HSE06 run on ZnMnTi2O6 (space group R3) finished: E_form = -2.64 eV atom⁻¹
r2SCAN run on C2H6TeI2 (space group C2/c) finished: rigidity modulus = 2 GPa, Young's modulus E = 5 GPa
HSE06 run on thortveitite-type zinc pyrovanadate finished: calculated minimum vertical gap between the valence and conduction bands = 3.80 eV
r2SCAN run on SrCuZn3 (space group Cmcm) finished: atomic volume = 19.4 Å^3/atom
r²SCAN+rVV10 run on SrCaMgP2 (space group Cmc21), (001) surface (remark: may be polar) finished: surface formation energy = 0.92 J/m2
r2SCAN run on TiAu2 (space group I4/mmm) finished: maximum local magnetic moment = 0.65 μB, Js = 0.00 T, abs((N_↑ − N_↓)/(N_↑ + N_↓)) at EF = 0.00 %, lowest energy among non-FM spin configurations, referenced to FM = -18 meV per magnetic atom
the RPA on the volume (on r²SCAN's orbitals) run on Ba4Bi2O (space group I4mm) finished: V_RPA = 36.72 Å^3/atom
HSE06 run on IrSb2 (space group P2_1/c) finished: calculated energy band gap = 0.76 eV; vs observed: band gap = 0.98 eV (polycrystal, from high-temperature transport measurements)